First-principles data

Calculations on NbMn₃Ga₂C₂ (P3m1, no. 156) (spin-polarized, FM) with PBEsol yield a volume of 11.6 Å³/atom.
With PBEsol, we obtain for TiMoCr2N4 (Pmm2) (at 4.5 GPa) a volume of 8.8 Å³/atom.
Calculations on Hf₃C₂ (P-3m1, no. 164) with r2SCAN+SOC yield a volume of 14.8 Å³/atom.
With HSE06, we obtain for K₄CdAs₂ (R-3m, no. 166) a volume of 39.1 Å³/atom. In experiments on it, the volume is 38.42 Å³/atom (diffraction).
Calculations on Pb3S2Te (C2/m) (Immm order) with r2SCAN yield a volume of 29.4 Å³/atom.
Calculations on FeNi₉Cu₂ (P4/mmm, no. 123) (-2.4% [001] uniaxial strain) with r2SCAN yield a volume of 10.7 Å³/atom.
With PBEsol, we obtain for In₅Ga₃As₅Sb₃ (R3m, no. 160) (under biaxial strain of +1.2% in the (0001) plane) a volume of 29.0 Å³/atom.
Calculations on Sn₃Ge₂SiN₈ (R3m, no. 160) with r2SCAN yield a volume of 11.2 Å³/atom.
With r2SCAN, we obtain for Sc₄GaC₂Pb (P-6m2, no. 187) a volume of 18.0 Å³/atom.
Calculations on AgAlS2 (P3m1) with PET-OMat-S (machine-learned potential) yield a volume of 18.7 Å³/atom. Measurements on AgAlS2 (P3m1) find a volume of 18.14 Å³/atom (diffraction).
With EAM (force field), we obtain for CoAu₃ (I4/mmm, no. 139) (remark: not the ground state) a volume of 15.5 Å³/atom.
Calculations on Ca₅Pt₄ (C2/m, no. 12) (under biaxial strain of +1.5% in the (001) plane) with PBEsol yield a volume of 23.6 Å³/atom.
With MS-PBEl, we obtain for wolframite-type MnMoO₄ a volume of 11.6 Å³/atom. When MnMoO4 (C2/m) is measured, the volume is 14.23 Å³/atom (diffraction).
With TPSSh, we obtain for CdZn₂SeTe₂ (P3m1, no. 156) a volume of 28.8 Å³/atom.
With rev-vdW-DF2, we obtain for Ti₂Sn₃S₅Se₅ (Cm, no. 8) (under biaxial strain of +3% in the (001) plane) a volume of 23.9 Å³/atom.
Calculations on MgHg5SeTe5 (P3m1) with LDA yield a volume of 32.3 Å³/atom.
Calculations on Ag₂O (Imma, no. 74) with SevenNet-l3i5 (machine-learned potential) yield a volume of 17.3 Å³/atom. In the lab, Ag2O (Pn-3m) shows a volume of 17.50 Å³/atom (diffraction).
Calculations on CuMoFe₂Pt₄ (P4/mmm, no. 123) (under biaxial strain of -0.75% in the (001) plane) with HSE06 yield a volume of 14.1 Å³/atom.
Calculations on In3As2Sb (Immm) with PET-OMAD-S (machine-learned potential) yield a volume of 24.2 Å³/atom.
Calculations on Ag2GeSTe2 (Cmc21) (-0.8% uniaxial strain along [100]) with r2SCAN yield a volume of 27.8 Å³/atom.
Calculations on Nb4Pd3 (P6/mmm) with PBEsol yield a volume of 16.3 Å³/atom.
Calculations on Ti₅W (Amm2, no. 38) with PBEsol yield a volume of 16.2 Å³/atom.
Calculations on AgPtCuAl5 (P4mm) (+0.75% uniaxial strain along [001]) with EAM (force field) (remark: doubtful: it relaxed to a cell whose proportions differ from the given one's by over 8%) yield a volume of 15.7 Å³/atom.
Calculations on CaCoSb2 (P4/nmm) with MACE-MPA-0 (machine-learned potential) yield a volume of 23.7 Å³/atom.